Computed values

Task: estimate the HSE06+D3 result for TlCl2Br [Cm] (at 3 GPa).
Answer: theoretical energy gap 2.9 eV

Q: What does HSE06 give for Ba3Sc2Cu2O5S2 [I4/mmm] (uniaxial strain ∥ [001]: -1.5%)?
A: The theoretical minimum direct band gap is 2.976 eV.
Experimentally, unstrained Ba3Sc2Cu2O5S2 (I4/mmm) has a band gap of 3.27 eV (powder, diffuse reflectance).

Task: estimate the r2SCAN result for BN [F-43m] (-1% biaxial strain in the (111) plane).
Answer: a-axis lattice constant 3.591 Å, ρ 3.560 g/cm^3, mean nearest-neighbour distance 1.551 Å, d_min(N–first shell) 1.551 Å, largest N–ligand distance in the first coordination shell 1.566 Å and strain perpendicular to the (111) plane 0.158 %
In the lab, BN (zinc blende, F-43m) shows a = 3.615 Å (high-pressure form). In the lab, unstrained BN (zincblende, F-43m) shows a density of 3.49 g/cm³ (ceramic, sintered compact).

Task: estimate the PBEsol result for CaPdZn [Imma].
Answer: electron-phonon resistivity at 300 K 18 micro-ohm cm

Q: What does r2SCAN give for Hf2Si [I4/mcm] (uniaxial strain ∥ [110]: +2%)?
A: The average lateral strain is -0.427 %.

Q: What does optB88-vdW give for Co4AlIn2Ge [Pmmm] (biaxially strained by +4.5% in the (001) plane)?
A: The net magnetic moment μ is 0.2 μ_B/atom.

Q: What does r2SCAN+SOC give for Sn3SeTe2 [C2/m]?
A: The atomic volume is 31 Å³/atom.

Q: What does revPBE0 give for Cu2ZnSnS4 [I-4] (+2.4% biaxial strain in the (001) plane)?
A: The theoretical minimum direct band gap is 1.908 eV.

Task: estimate the r2SCAN result for CsInS2 [I-4m2].
Answer: ΔE_f -1.1 eV atom⁻¹

Q: What does PET-OMat-S (machine-learned potential) give for NbPt [Pmma] (sheared by +3.6% between the [010] and [001] axes)?
A: The lowest zone-centre optic mode frequency (negative when imaginary) is 80.46 cm-1.

Q: What does LDA give for Lu2S [P4/nmm]?
A: The atomic volume is 22 Å³/atom.

Task: estimate the rVV10 result for ordered Cd0.5Hg0.5O [Pmmn] (remark: doubtful: the cell and its end members may not have kept one structure).
Answer: HgO–CdO mixing energy (Pnma endmembers as reference) 64.07 meV atom⁻¹

Task: estimate the PET-MAD-S 1.6 (machine-learned potential) result for Pd7In [I4/mmm].
Answer: atomic volume 15 Å³/atom

Q: What does GW (G0W0 from PBE) give for YInN2 [P3m1]?
A: The theoretical energy gap is 1.1 eV.

Q: What does PET-MAD-S 1.6 (machine-learned potential) give for LaPt4Pd [P-6m2]?
A: The ΔE_f is -0.8 eV atom⁻¹.

Task: estimate the r2SCAN result for NbW [Fd-3m] (-1% uniaxial strain along [001]).
Answer: ρ 13.77 g/cm^3, mean nearest-neighbour distance 2.788 Å, d_min(W–first shell) 2.788 Å, largest W–ligand distance in the first coordination shell 2.788 Å and average lateral strain 0.312 %